Calculated properties

According to HSE06, Ni2Ga2Ge (C2/m) has a calculated bandgap energy of 0.00 eV.
At the vdW-DF level, wurtzite cadmium oxide (under uniaxial strain of +2% in the [1-100] direction, other dimensions fixed) shows a total energy per atom referenced to zero strain of 2.523 meV atom⁻¹ and a uniaxial stress (+ tensile, − compressive) of 2.323 GPa.
At the LDA level, In4AsSb3 (Pmm2) (biaxial ε∥ = +2%, (001) plane) shows a total energy per atom referenced to zero strain of 4.673 meV atom⁻¹ and a mean biaxial stress (tension positive) of 1.175 GPa.
According to DD-r2SCANH+SOC, TaNbCo2Si2 (P-4m2) (+1.5% biaxial strain in the (001) plane) (remark: doubtful: the step to a band edge, which was taken from another method's bands, may not hold here) has a calculated bandgap energy of 1.27 eV.
According to PBEsol, Zr2CrFe3 (R-3m) (remark: not the ground state) has a compression modulus of 193 GPa.
According to r²SCAN, Cs2SrSn2Se2S2 (C2/m) has a lowest zone-center optical phonon frequency (negative if imaginary) of 28.01 1/cm, a relative permittivity εr (electronic contribution, averaged over directions) of 5.297 and a long-wavelength index of refraction (isotropic average) of 2.301.
At the HSE06 level, Rh3PtAl4 (Pmmm) (at 3 GPa) shows a volume per atom of 13.2 Å3/atom.
According to PBEsol, SrCd2N2 (P-3m1) has a compression modulus of 99 GPa.
At the PET-OMAD-S (machine-learned potential) level, zinc blende gallium nitride shows a shear modulus (VRH average) of 99.98 GPa, an E_Hill of 252.9 GPa, an elastic tensor component C11 of 260.4 GPa, an elastic tensor component C12 of 138.8 GPa, an elastic tensor component C44 of 139.5 GPa and a maximum zone-centre phonon frequency ω_max of the modelled cell of 656.2 1/cm. Measurements on it find a C11 of 285 GPa (4.7 K, picosecond acoustics). Measurements on GaN (F-43m) find a Young's modulus of 293 GPa (film, Berkovich nanoindentation), a C12 of 149 GPa (film, 515 nm, 295 K, surface Brillouin scattering) and a C44 of 157.7 GPa (film, 515 nm, 295 K, surface Brillouin scattering). Measurements on GaN (P63mc) find a shear modulus of 118 GPa.
At the PBE0-1/3 level, Mg5CdO6 (P-6m2) (on the lattice of Mg5ZnO6) shows a calculated bandgap energy of 4.84 eV.
According to rSCAN, Ti2Ag (I4/mmm) (uniaxially strained by +2% along [100]) has a calculated bandgap energy of 0.00 eV.
At the PBEsol level, Pb4SnSSe4 (R3m) (remark: without LO-TO splitting) shows a maximum zone-center phonon frequency (no LO-TO splitting) of 201 1/cm.
At the vdW-DF3-opt1 level, V2Pb (I4/mmm) shows a volume per atom of 16.3 Å3/atom.
At the HISS level, Au4SnSb (P4mm) shows a DOS near EF (about ±0.4 eV) of 0.254 states/eV per atom.
According to PET-OMat-S (machine-learned potential), Al7As5Sb2 (I-4m2) has a lowest zone-center optical phonon frequency (negative if imaginary) of 48.09 1/cm, a Tr(κL)/3 at 300 K of 29.01 W/m·K, a phonon thermal conductivity κph in the plane normal to c at 300 K of 35.01 W/m·K and a directionally averaged lattice thermal conductivity at 300 K without isotope scattering of 29.29 W/m·K.
At the r²SCAN level, In4NAs2Bi (I-4) shows a calculated bandgap energy of 0.00 eV.